Computed values

Compound & Space group & System & measured & Method & Result \\
\hline
AgMgInS$_{3}$ & Cm & - & - & PBEsol & lowest zone-centre optic mode frequency (negative when imaginary) 39.19 cm^-1 \\
half-Heusler titanium cobalt antimonide & F$\bar{4}$3m & +1.5% isotropic strain within the (001) plane & TiCoSb (half-Heusler, F-43m): thermal conductivity 25 W/(m K) (323 K, undoped); unstrained TiCoSb (F-43m): thermal conductivity 19 W/(m K) (polycrystal, 295 K), thermal conductivity 24 W/(m K) (polycrystal, 300 K, measured total) & PBEsol & lowest zone-centre optic mode frequency (negative when imaginary) 222.9 cm^-1; κ$_{l}$,avg (300 K) 21.31 W/m-K; lattice thermal conductivity perpendicular to the c axis at 300 K 20.77 W/m-K; κ$_{L}$,c(300 K) 22.38 W/m-K; average lattice thermal conductivity of the isotopically pure crystal at 300 K 21.84 W/m-K \\